When cubic ScTlGe [F4̄3m] is calculated with PBE, the near-Fermi-level density of states (DOS, window half-width ≈ 0.2 eV) is 0.904 states/eV per atom and the mean magnitude of the group velocity on the Fermi surface is 4.182 10⁵ m/s.
We ran r2SCAN on orthorhombic TiMoSi₂ [Pmm2] (+1.5% biaxial strain in the (001) plane, other dimensions held) and found that its near-Fermi-level density of states (DOS, window half-width ≈ 0.2 eV) is 0.424 states/eV per atom, its mean magnitude of the group velocity on the Fermi surface is 5.703 10⁵ m/s, its total energy per atom referenced to zero strain is 8.329 meV/atom and its mean in-plane normal stress in the tension-positive convention is 6.300 GPa.
We ran WC on tetragonal NiAg₂Al₃ [P4/mmm] (+0.75% biaxial strain in the (001) plane) and found that its near-Fermi-level density of states (DOS, window half-width ≈ 0.2 eV) is 0.274 states/eV per atom.
When trigonal AgInP₂C₂ [P3̄m1] (at 3 GPa) is calculated with PBEsol, the near-Fermi-level density of states (DOS, window half-width ≈ 0.2 eV) is 0.206 states/eV per atom.
When rhombohedral Si₅Ge₃Sn₂ [R3m] (+1.5% biaxial strain in the (0001) plane) is calculated with r2SCAN, the near-Fermi-level density of states (DOS, window half-width ≈ 0.2 eV) is 0.031 states/eV per atom.
When orthorhombic HfZr₃N₄ [Cmmm] is calculated with PBEsol, the near-Fermi-level density of states (DOS, window half-width ≈ 0.2 eV) is 0.331 states/eV per atom, the VRH shear modulus G is 161.6 GPa, the Young's modulus E in the Hill approximation is 405.1 GPa, the ν_H is 0.254, the longitudinal sound velocity v_l (polycrystalline) is 7.366 km s⁻¹ and the S-wave velocity of the polycrystalline material is 4.232 km s⁻¹.
We ran r2SCAN on tetragonal PtAl₂ [I4/mmm] and found that its near-Fermi-level density of states (DOS, window half-width ≈ 0.2 eV) is 0.223 states/eV per atom, its mean magnitude of the group velocity on the Fermi surface is 9.982 10⁵ m/s, its VRH shear modulus G is 44.07 GPa, its Young's modulus E in the Hill approximation is 121.1 GPa, its elastic constant C11 is 179.0 GPa and its elastic constant C12 is 173.6 GPa.
We ran PBEsol on cubic LaFeAl₂O₆ [Fm3̄m] (remark: not the ground state; doubtful) and found that its near-Fermi-level density of states (DOS, window half-width ≈ 0.2 eV) is 0.293 states/eV per atom and its spin polarization near E_F is -61.84 %.
We ran PBEsol on InBNAs [Pmm2] and found that its near-Fermi-level density of states (DOS, window half-width ≈ 0.2 eV) is 0.274 states/eV per atom and its mean magnitude of the group velocity on the Fermi surface is 6.593 10⁵ m/s.
When hexagonal InTe [P6₃/mmc] is calculated with PBE+D3(BJ), the near-Fermi-level density of states (DOS, window half-width ≈ 0.2 eV) is 0.342 states/eV per atom, the VRH shear modulus G is 24.12 GPa, the Young's modulus E in the Hill approximation is 61.38 GPa, the ν_H is 0.273, the longitudinal sound velocity v_l (polycrystalline) is 3.382 km s⁻¹ and the S-wave velocity of the polycrystalline material is 1.891 km s⁻¹.
When Ga2AsBi [P-4m2] (at 1.5 GPa) is calculated with PBEsol, the near-Fermi-level density of states (DOS, window half-width ≈ 0.2 eV) is 0.404 states/eV per atom and the mean magnitude of the group velocity on the Fermi surface is 10.29 10⁵ m/s.
We ran PBEsol on orthorhombic Pd₂SnSi [Pmn2₁] and found that its near-Fermi-level density of states (DOS, window half-width ≈ 0.2 eV) is 0.240 states/eV per atom.
We ran PBE on MoReB2 [I41md] and found that its near-Fermi-level density of states (DOS, window half-width ≈ 0.2 eV) is 0.584 states/eV per atom.
When L11 NiCu [R3̄m] is calculated with PBEsol (remark: doubtful), the near-Fermi-level density of states (DOS, window half-width ≈ 0.2 eV) is 0.839 states/eV per atom, the spin polarization near E_F is -23.68 %, the maximum local spin moment is 0.183 μB, the directionally averaged resistivity–mean free path product is 7.463 10⁻¹⁶ Ω m² and the in-plane ρ_0 × λ (⊥ c) is 6.420 10⁻¹⁶ Ω m².
When monoclinic Co₅Pd [Cm] (no spin) is calculated with PBEsol, the near-Fermi-level density of states (DOS, window half-width ≈ 0.2 eV) is 2.864 states/eV per atom and the relative energy (reference: run with ferromagnetic initial moments) is 257.6 meV per Co atom.
When tetragonal In₂PSb [P4/mmm] is calculated with r2SCAN, the near-Fermi-level density of states (DOS, window half-width ≈ 0.2 eV) is 0.568 states/eV per atom and the mean magnitude of the group velocity on the Fermi surface is 7.227 10⁵ m/s.
We ran PBE on monoclinic PdCo₂NiO₄ [P2/m] (-0.75% biaxial strain in the (100) plane) (remark: doubtful) and found that its near-Fermi-level density of states (DOS, window half-width ≈ 0.2 eV) is 0.279 states/eV per atom.
When monoclinic BiVS₄ [P2/m] (+3% biaxial strain in the (100) plane, other dimensions held) is calculated with LDA, the near-Fermi-level density of states (DOS, window half-width ≈ 0.2 eV) is 0.406 states/eV per atom.
Experiment gives Ba2MnMoO6 (cubic rock-salt-ordered double perovskite, Fm-3m) at ambient pressure an ordered moment of 4.04 μB (powder, for Mn, neutron diffraction). We ran PBE on Ba2MnMoO6 [Fm-3m] (at 4 GPa) and found that its near-Fermi-level density of states (DOS, window half-width ≈ 0.2 eV) is 0.334 states/eV per atom, its spin polarization near E_F is 16.61 % and its maximum local spin moment is 3.572 μB.
When trigonal TiMoS₃Se [P3m1] (on the lattice of WMoS3Se) is calculated with PBE, the near-Fermi-level density of states (DOS, window half-width ≈ 0.2 eV) is 0.274 states/eV per atom.
Measurements on RhFe (Pm-3m) find an ordered moment of 3.2 μB (CsCl type, for Fe, ferromagnetic phase, above transition, neutron diffraction). When B2 RhFe is calculated with PBEsol, the near-Fermi-level density of states (DOS, window half-width ≈ 0.2 eV) is 1.011 states/eV per atom, the mean magnitude of the group velocity on the Fermi surface is 3.088 10⁵ m/s, the spin polarization near E_F is -73.69 %, the maximum local spin moment is 3.135 μB and the directionally averaged resistivity–mean free path product is 7.467 10⁻¹⁶ Ω m².
As measured, Co (Fm-3m) has a Young's modulus of 199.7 GPa (β (fcc), 298 K) and a C11 of 225 GPa (298 K). As measured, Co (P63/mmc) has a shear modulus of 74.82 GPa (polycrystal, 298 K). We ran LDA on beta-Co and found that its near-Fermi-level density of states (DOS, window half-width ≈ 0.2 eV) is 1.108 states/eV per atom, its mean magnitude of the group velocity on the Fermi surface is 3.839 10⁵ m/s, its spin polarization near E_F is -71.54 %, its VRH shear modulus G is 132.9 GPa, its Young's modulus E in the Hill approximation is 343.3 GPa and its elastic constant C11 is 382.0 GPa.
We ran LDA on a two-dimensional crystal of AlCrP₂S₆ and found that its near-Fermi-level density of states (DOS, window half-width ≈ 0.2 eV) is 0.398 states/eV per atom, its spin polarization near E_F is -14.14 % and its maximum local spin moment is 2.026 μB.
When a two-dimensional crystal of IrAsI (-3% biaxial strain in its plane) is calculated with PBE, the near-Fermi-level density of states (DOS, window half-width ≈ 0.2 eV) is 0.854 states/eV per atom.
We ran PBEsol on orthorhombic AgCuAl [Imm2] (at 3 GPa) and found that its near-Fermi-level density of states (DOS, window half-width ≈ 0.2 eV) is 0.221 states/eV per atom and its mean magnitude of the group velocity on the Fermi surface is 11.02 10⁵ m/s.
We ran RPBE on tetragonal Pt₂NI [P4̄m2] and found that its near-Fermi-level density of states (DOS, window half-width ≈ 0.2 eV) is 0.455 states/eV per atom and its mean magnitude of the group velocity on the Fermi surface is 2.424 10⁵ m/s.
When orthorhombic AgInOSe [Pmm2] is calculated with LDA, the near-Fermi-level density of states (DOS, window half-width ≈ 0.2 eV) is 0.240 states/eV per atom and the mean magnitude of the group velocity on the Fermi surface is 4.130 10⁵ m/s.
We ran r2SCAN on tetragonal K₂TaBiO₆ [P4/mmm] and found that its near-Fermi-level density of states (DOS, window half-width ≈ 0.2 eV) is 0.169 states/eV per atom.
We ran PBEsol on orthorhombic CdZnSb₄ [F222] (remark: doubtful) and found that its near-Fermi-level density of states (DOS, window half-width ≈ 0.2 eV) is 0.057 states/eV per atom.
When hexagonal CaIn₂ [P6₃/mmc] (-2.4% biaxial strain in the (0001) plane) is calculated with revTPSS, the near-Fermi-level density of states (DOS, window half-width ≈ 0.2 eV) is 0.156 states/eV per atom.
We ran BLYP on WC-type NbN [P-6m2] and found that its near-Fermi-level density of states (DOS, window half-width ≈ 0.2 eV) is 0.120 states/eV per atom.
When monoclinic TaNb₃P₄ [C2/m] is calculated with r2SCAN, the near-Fermi-level density of states (DOS, window half-width ≈ 0.2 eV) is 0.694 states/eV per atom.